r2SCAN run on Th7Na6GeF30 in #148 finished: volumetric mass density = 6.59 g cm⁻³, E_hull (compound itself excluded from the hull) = 22 meV/atom, cohesive energy of the solid = 5.66 eV atom⁻¹
HSE06 run on PdK2Si5S12 in #127 finished: calculated Eg^dir = 3.15 eV
r2SCANh run on Ag2S in P212121 finished: mean atomic volume = 20.0 Å^3/atom [measured: Ag2S (P21/c): volume 18.90 Å³/atom (diffraction)]
r2SCAN run on ZnCu2SiSe4 in #121 finished: mean atomic volume = 21.1 Å^3/atom